DFT results

| crystal | symmetry | case | method | volume [Å^3/atom] | experiment |
|---|---|---|---|---|---|
| Bi2ScAlO6 | P4/mmm | at a pressure of 10 GPa | DFT (PBEsol) | 11.2 | - |
| MgCdAl4O8 | F-43m | - | MACE-MPA-0 (machine-learned potential) | 10.3 | - |
| Fe2P-type Pd2Si | - | at a pressure of 2.5 GPa | rev-vdW-DF2 | 14.2 | Pd2Si (P-62m) at ambient pressure: volume = 13.94 Å³/atom (diffraction) |
| FeCoAs2 | Pmn21 | +2.4% biaxial strain in the (001) plane | PET-OMAD-S (machine-learned potential) | 13.2 | - |